According to PBE+rVV10L, LaFeO3 (space group R-3c) (started as R3c) (remark: doubtful: it includes the strain energy of another functional's geometry) has a formation energy of -2.48 eV atom⁻¹. Measurements on LaFeO3 (Pnma) find a formation enthalpy of -1374 kJ/mol (298 K).
According to PET-OMAD-S (machine-learned potential), the strontium lanthanum copper oxide SrLaCuO4 (space group Cmmm, no. 65) (-0.8% biaxial strain in the (001) plane) has a total energy per atom referenced to zero strain of 1.085 meV atom⁻¹ and a mean in-plane stress σ_∥ (positive = tensile) of -1.650 GPa.
According to DFT (LDA), Ag3BO3 (space group R32, no. 155) (-1.2% uniaxial strain along [0001]) (remark: doubtful: the average over energy may be far from the value at the Fermi level itself, and can even change the other way) has a near-Fermi-level density of states (DOS, window half-width ≈ 0.2 eV) of 0.226 states/eV per atom.
According to DFT-r2SCAN, a sheet of AsP has an IP of 4.69 eV.
According to DFT-PBEsol, ordered Hf0.5Ti0.5MoO4 (space group P2/m, no. 10) (+0.5% uniaxial strain along [001]) has a mean atomic volume of 11.4 Å³ per atom.
According to DFT-r2SCAN, the scandium indium yttrium nitride Sc4In3YN8 (space group Pm, no. 6) (+1.6% biaxial strain in the (001) plane, other dimensions held) has a mean nearest-neighbor separation of 2.300 Å, a minimum first-shell coordination distance d_min of In of 2.293 Å and a maximum first-shell In–neighbour separation r_max of 2.405 Å.
At the DFT-HSE06 level, the potassium rubidium cadmium oxide KRbCd2O3 (space group R-3m, no. 166) (at 1 GPa) shows a calculated E_g^dir of 0.573 eV.
At the DFT (LDA) level, MoSSe (space group P-6m2) (remark: without LO-TO splitting) shows a highest Γ-point phonon frequency of 464 cm⁻¹. Experimentally, MoSSe (P3m1) has a highest zone-centre phonon of 442 cm⁻¹ (film, 1 layer, 10 K, Raman).
According to MACE-MPA-0+D3(BJ) (machine-learned potential), ordered Mg0.25Cd0.25Zn0.5O (space group Amm2, no. 38) (+0.75% uniaxial strain along [010]) has a mean atomic volume of 13.8 Å³ per atom.
At the DFT-PBEsol level, Ta2Si3C5 (space group I-4m2, no. 119) (+1.6% biaxial strain in the (001) plane, other dimensions held) shows a mean nearest-neighbor separation of 1.967 Å, a minimum first-shell coordination distance d_min of Ta of 2.076 Å and a maximum first-shell Ta–neighbour separation r_max of 2.089 Å.
At the PET-OMAD-S (machine-learned potential) level, ZrO2 (space group Pca21) (+1.2% uniaxial strain along [001]) shows a total energy per atom referenced to zero strain of 1.602 meV atom⁻¹ and a uniaxial stress (tension positive) of 3.839 GPa.
At the DFT (LDA) level, CdI2-type HfS2 (+2% uniaxial strain along [1-100]) shows a calculated band gap of 0.69 eV. Measurements on unstrained HfS2 (P-3m1) find a band gap of 1.96 eV (indirect).
At the rSCAN level, ordered Ge1.5Sn1.5N4 (space group P-6, no. 174) shows an effective mass of electrons of 0.18 m₀.
At the PBE+D3(BJ) level, SiSe2 (space group Pa-3) shows a D_calc of 5.393 g/cc, a mean nearest-neighbor separation of 2.505 Å, a cell length a of 6.119 Å and a shortest Si–X distance (X any atom) of 2.505 Å. Experiment gives SiSe2 (phase not stated) a density of 3.665 g/cm³.
According to DFT (LDA), the zirconium palladium sulfide ZrPdS4 (space group P2/m, no. 10) (+2.4% biaxial strain in the (100) plane) (remark: without LO-TO splitting) has a highest Γ-point phonon frequency of 327 cm⁻¹.
At the PET-OMat-S (machine-learned potential) level, the indium gold antimonide In2AuSb3 (space group Cm, no. 8) (P1 order) shows a ΔE vs. Imm2 order of -6.927 meV atom⁻¹.